DFT results

Al4SnSb2Se (I-42m) by r²SCAN => electron effective mass 0.19 m_e
C5H10N10O2 (No. 2), at 2 GPa by HSE06+D3 => average volume per atom 9 Å^3/atom; vs measured: C5H10N10O2 (P-1) at ambient pressure: volume 10.41 Å³/atom (100 K, diffraction)
CuAg2In2 (P-3m1) by MACE-MPA-0 (machine-learned potential) => bulk elastic modulus 62 GPa
RuW3Ni2Co2Al8 (No. 69) by r2SCAN+rVV10 => E_f -0.3 eV per atom
NaNbO3 (Pm-3m) by PET-OMat-S+D3(BJ) (machine-learned potential) => lowest Γ-point phonon frequency excluding acoustic modes (imaginary reported as negative) -167.4 cm-1
LaAu4Al3 (P4/mmm), on the lattice of LaAu4Ga3 by r²SCAN => average nearest-neighbor distance ⟨dNN⟩ 2.682 angstrom, first-shell ⟨d⟩ at the Al site 2.617 angstrom
Sb2CuTe4 (P3m1) by LDA => electronic density of states near the Fermi level (within about 0.2 eV) 0.468 states/eV per atom
TaCu3 (No. 187) by GGA-PBEsol => electronic density of states near the Fermi level (within about 0.2 eV) 0.508 states/eV per atom, Fermi-surface average of vF 5.229 10⁵ m/s, VRH shear modulus G 39.69 GPa, VRH Young's modulus 110.0 GPa, elastic stiffness constant C11 203.1 GPa, elastic stiffness constant C12 162.6 GPa
PdNi3S4 (No. 215) by PET-OMat-S (machine-learned potential) => average volume per atom 17 Å^3/atom
SrLaZn2Si2 (No. 164), +0.75% biaxial strain in the (0001) plane by LDA => electronic density of states near the Fermi level (within about 0.2 eV) 0.433 states/eV per atom
SnWO5 (No. 5), +3% uniaxial strain along [010] by M06-2X => theoretical bandgap energy 7.1 eV
Sn4Zn4SeSTe6 (P-1) by PET-MAD-S 1.6 (machine-learned potential) (remark: without LO-TO splitting) => top zone-centre optical mode 199 cm-1
HfVBr6 (No. 162), spins 120° spiral by rev-vdW-DF2 => total magnetic moment per atom 0.0 μ_B/atom
Ca2Cu6P5 (I4/mmm), -1.6% biaxial strain in the (001) plane by optB88-vdW => electronic density of states near the Fermi level (within about 0.4 eV) 0.207 states/eV per atom
ThCuPO (P4/nmm), -1% biaxial strain in the (110) plane by r²SCAN => reflectance R at λ = 589 nm 41.54 %, refractive index at 589 nm 4.279, extinction coefficient at 589 nm 1.189, refractive index at 193 nm 2.485, extinction coefficient at 193 nm 1.694
ScCrFe2C (No. 123) by HSE03 => theoretical bandgap energy 0.0 eV